Computed values

PBE0@PBE predicts that SnGeSiO<sub>6</sub> (space group P2) has a calculated electronic band gap of 5.32 eV.
DFT-PBEsol gives ThCo2Sn2 (space group P4/nmm) (spins ferromagnetic) a volume per atom of 19.0 Å³ per atom.
MACE-MPA-0+D3(BJ) (machine-learned potential) predicts that rutile (titanium dioxide) (-0.75% equibiaxial strain in (001)) has a volume per atom of 10.4 Å³ per atom. Measurements on unstrained TiO2 (P42/mnm) find a volume of 10.39 Å³/atom (300 K, diffraction).
PBE+U predicts that MnPtNa<sub>3</sub>O<sub>4</sub> (space group Cmcm) has a magnetic moment of 0.00 μB per atom.
DFT-r2SCAN predicts that IrWO5 (space group Amm2) (-0.8% biaxial strain in the (001) plane) has a length of lattice vector a of 3.750 Å, a cell parameter along the b axis of 3.899 Å, a unit cell dimension c of 12.44 Å, a density ρ of 8.331 g/cm³, an average distance from each atom to its closest neighbor of 1.884 Å and a min. O–1NN distance of 1.788 Å.
DFT-r2SCAN predicts that ordered Mg<sub>0.5</sub>Zn<sub>0.5</sub>Se (space group Pmn2<sub>1</sub>) (remark: doubtful: it includes the strain energy of another functional's geometry) has an enthalpy of formation of -1.14 eV/atom.
CHGNet 0.3.0 (machine-learned potential) predicts that cubic boron nitride (-1.5% equibiaxial strain in (111)) has a ΔE vs. the undeformed cell of 6.412 meV atom⁻¹ and a half-trace of the in-plane stress tensor (compression negative) of -12.54 GPa.
DFT-r2SCAN gives AgTe<sub>2</sub>Se (space group I4/mmm) a length of lattice vector a of 5.809 Å, a unit cell dimension c of 6.138 Å, a density ρ of 7.088 g/cm³, an average distance from each atom to its closest neighbor of 2.905 Å, a min. Te–1NN distance of 2.905 Å and a largest Te–ligand distance in the first coordination shell of 3.069 Å.